DFT results

formula; symmetry; case; method; cell volume per atom [A^3/atom]; experimental value
NiAg3; No. 139; -; EAM (force field); 16; -
HgMg4SSe4; No. 160; -; HSE06 hybrid DFT; 26; -
ZrNbSe3Te; No. 6; -; rVV10; 25; -
VHf3S4Te4; P3m1; -; r²SCAN+rVV10; 26; -
C4O2Se4; No. 14; under biaxial strain of +1.5% in the (010) plane; r²SCAN+D3(BJ); 19; -
Bi3SbTe6; No. 166; external pressure of 4 GPa; r²SCAN+rVV10; 31; -
AlHfTi2N4; No. 10; -; DFT (PBEsol); 10; -
In5Ga3Te4Se4; No. 156; external pressure of 6 GPa; HSE06+D3; 26; -
ZrTi2WC4; No. 12; -; DFT (PBEsol); 11; -
Al2Ga2PAs3; No. 216; -; BEEF-vdW; 23; -
CCrMo; No. 156; -; DFT (PBEsol); 11; -
Ba2LaTaO6; No. 148; -; DFT (PBEsol); 16; -
Ni3Si; Fm-3m; -; DFT (PBEsol); 10; -
Li2MgGeS4; No. 82; -; PET-MAD-S 1.6 (machine-learned potential); 21; -
CaLiGe; P63/mmc; -; PET-OMat-S (machine-learned potential); 22; -
Ag3AsS4; No. 31; external pressure of 1.5 GPa; DFT (PBEsol); 21; Ag3AsS4 (Pmn21) at ambient pressure: volume 22.33 Å³/atom (diffraction)
Y2Zn2Cu; No. 12; -; DFT (PBEsol); 20; -
TaNb3Pd2Si4; No. 8; -; DFT (PBEsol); 15; -
AtBr2F; No. 36; -; rVV10; 29; -
Ru9Al; No. 187; under biaxial strain of -1% in the (11-20) plane; DFT (PBEsol); 13; -
ordered Sc4.5Al1.5N; No. 164; -; r2SCAN meta-GGA; 19; -
ZnSiO3 ilmenite; -; ε_[0001] = +3.6%, uniaxial; r2SCAN meta-GGA; 9; unstrained ZnSiO3 (C2/c): volume 11.05 Å³/atom (diffraction)
CS2; No. 64; external pressure of 0.5 GPa; r²SCAN+D3(BJ); 24; -
Ga4Al4Sb5As3; No. 156; under biaxial strain of -0.75% in the (11-20) plane; r2SCAN meta-GGA; 26; -